| crystal | symmetry | case | theory | volume [Å^3/atom] | measured |
|---|---|---|---|---|---|
| NbGa3 | I4/mmm | - | LDA | 15 | volume 15.69 Å³/atom (diffraction) |
| half-Heusler YNiSb | - | +1.5% uniaxial strain along [001] | PET-OMat-S (machine-learned potential) | 22 | unstrained YNiSb (F-43m): volume 20.96 Å³/atom (diffraction) |
| zincblende gallium arsenide | - | at 8 GPa | PET-OMat-S+D3(BJ) (machine-learned potential) | 21 | GaAs (F-43m) at ambient pressure: volume 22.59 Å³/atom (diffraction) |
| body-centered cubic gold | - | - | LDA | 17 | Au (Fm-3m): volume 16.88 Å³/atom (293 K, diffraction) |
| fluorite-type LaH2 | Fm-3m | +1% biaxial strain in the (001) plane | r²SCAN | 15 | unstrained LaH2 (Fm-3m): volume 15.17 Å³/atom (diffraction) |
| Ta2RuAg | I4/mmm | - | BLYP | 17 | - |
| half-Heusler VFeSb | - | - | r²SCAN | 16 | - |
| Zr2RuB | P63/mmc | - | r²SCAN | 16 | - |
| TiMo2 | I4/mmm, No. 139 | - | r²SCAN | 16 | - |
| CrB-type LaGa | Cmcm | - | r²SCAN | 28 | - |
| gamma-CuI | F-43m | - | PBE | 28 | volume 29.08 Å³/atom (diffraction) |
| ordered Al0.5Ga0.5Sb | P-4m2, No. 115 | - | PBE | 30 | - |
| rock-salt TiC | Fm-3m | - | rev-vdW-DF2 | 10 | volume 10.13 Å³/atom (diffraction) |
| HfTaC2 | P4/mmm, No. 123 | 1 + 1 superlattice | PBE | 12 | - |
| Na2Te | Fm-3m | -2.4% biaxial strain in the (001) plane | PBE | 32 | unstrained Na2Te (Fm-3m): volume 32.60 Å³/atom (diffraction) |
| body-centered cubic silver | - | - | SCC-DFTB (tight binding) | 19 | Ag (Fm-3m): volume 17.06 Å³/atom (diffraction) |
| bcc molybdenum | - | - | LAK | 16 | volume 15.57 Å³/atom (diffraction) |
| Li2RhAl | F-43m, No. 216 | - | vdW-DF-cx | 14 | volume 13.57 Å³/atom (diffraction) |
| zincblende gallium antimonide | F-43m, No. 216 | at 2 GPa | PBEsol | 28 | - |
| TiTaMo2 | P4mm | - | EAM (force field) | 17 | - |
| VWC | Pmn21, No. 31 | - | PET-OMAD-S (machine-learned potential) | 11 | - |
| CsCl-type cesium iodide | - | - | r²SCAN | 49 | volume 47.62 Å³/atom (diffraction) |
| wurtzite aluminum nitride | P63mc, No. 186 | at 20 GPa | AM05 | 10 | AlN (P63mc) at ambient pressure: volume 10.43 Å³/atom (diffraction) |
| beta-lithium aluminide | - | -2% uniaxial strain along [110] | r²SCAN | 16 | - |
| SnGe | F-43m | +1.5% biaxial strain in the (001) plane | WC | 29 | - |
| clausthalite (lead selenide) | - | +1.5% biaxial strain in the (001) plane | PBEsol | 29 | unstrained PbSe (Fm-3m): volume 28.71 Å³/atom (diffraction) |
| Cu2Al3 | P-3m1, No. 164 | +2% biaxial strain in the (0001) plane | rVV10 | 16 | - |
| tetragonal PTO | P4mm, No. 99 | +1% biaxial strain in the (001) plane | SevenNet-l3i5+D3(BJ) (machine-learned potential) | 13 | unstrained PbTiO3 (P4mm): volume 12.63 Å³/atom (diffraction) |
| rutile magnesium fluoride | - | - | PBE | 11 | volume 10.73 Å³/atom (diffraction) |
| diamond (carbon) | - | at 16 GPa | PBEsol | 5 | C (Fd-3m) at ambient pressure: volume 5.67 Å³/atom (313 K, diffraction) |
| löllingite (iron diarsenide) | - | - | r²SCAN | 15 | volume 15.24 Å³/atom (diffraction) |
| HfWSi | P3m1, No. 156 | - | r²SCAN | 18 | - |